Within r2SCAN meta-GGA, ZrSi5C3Ge3 (P3m1, no. 156) (remark: doubtful) is found to have a DOS within ~0.4 eV of E_F of 0.330 states/eV per atom.
Within r2SCAN meta-GGA, Hf2Si3N5 (I4/mmm, no. 139) is found to have a formation energy per atom of -0.7 eV per atom.
ZrO2 (P42/nmc, no. 137) (+0.75% shear strain between [100] and [001]) was studied in DSH, where its theoretical bandgap energy equals 6.6 eV. Experiment gives unstrained ZrO2 (tetragonal, P42/nmc) a band gap of 5.8 eV.
In7N3Sb2As2 (P1, no. 1) (at 0.5 GPa) was studied in r2SCAN meta-GGA, where its cell parameter a equals 6.961 Å, its b lattice parameter equals 6.975 Å, its c lattice constant equals 6.999 Å, its D_calc equals 6.344 g/cm3, its mean nearest-neighbour (NN) spacing equals 2.368 Å and its shortest center-to-vertex distance in the In coordination polyhedron equals 2.203 Å.
Within DFT (PBEsol), TiW2Mo4Al (R-3m) (R-3m order with 100% unlike pairs) is found to have a V/N of 15 Å3/atom.
Within r2SCAN meta-GGA, BaTi2AlO6 (Cm) (+2% uniaxial strain along [001], other dimensions held) is found to have a mean nearest-neighbour (NN) spacing of 1.994 Å, a shortest center-to-vertex distance in the Ba coordination polyhedron of 2.464 Å and a maximum distance from Ba to its first-shell neighbors of 2.644 Å.
Ba2SrIn3Si3H3 (R3, no. 146) was studied in HSE06 hybrid DFT, where its theoretical direct band gap equals 1.532 eV and its median optical transition energy equals 3.357 eV.
Within DFT (PBEsol), Nb (+0.8% biaxial strain in the (110) plane) is found to have a V/N of 18 Å3/atom. Experiment gives unstrained Nb (Im-3m) a volume of 18.07 Å³/atom (diffraction).
Within HSE06 hybrid DFT, Ga6AlPSb6 (Imm2, no. 44) (-3% biaxial strain in the (001) plane) is found to have a V/N of 27 Å3/atom.
Sc5Sb4Se (I4/m, no. 87) (on the lattice of Sc5Sb4Te) was studied in PET-OMat-S (machine-learned potential), where its G_VRH equals 33.14 GPa, its Hill Young's modulus E_H equals 83.39 GPa, its elastic stiffness coefficient c11 equals 116.1 GPa, its elastic stiffness coefficient c12 equals 32.63 GPa, its elastic stiffness coefficient c13 equals 21.51 GPa and its elastic stiffness coefficient c33 equals 133.7 GPa.
La2IrO5 (I4/m, no. 87) was studied in MACE-MPA-0 (machine-learned potential), where its formation energy per atom equals -2.6 eV per atom.
Within CHGNet 0.3.0 (machine-learned potential), BaFeRhO6 (P312, no. 149) (at 1.5 GPa) is found to have a K_0 of 75 GPa.
FeCo3Ru4Ni6 (Pm) was studied in r2SCAN meta-GGA, where its DOS within ~0.4 eV of E_F equals 1.169 states/eV per atom, its electron spin polarization in an energy window around E_F equals -30.69 % and its maximum spin magnetic moment on a single atom equals 3.071 Bohr magnetons.
Within DFT-LDA, RuRhCo4 (C2/m) is found to have a theoretical bandgap energy of 0.0 eV.
Ru2VO6 (P42/mnm) was studied in HISS, where its DOS within ~0.4 eV of E_F equals 0.187 states/eV per atom.
BS (P63mc, no. 186) was studied in r2SCAN meta-GGA (remark: doubtful: it includes the strain energy of another functional's geometry), where its formation energy per atom equals 0.5 eV per atom.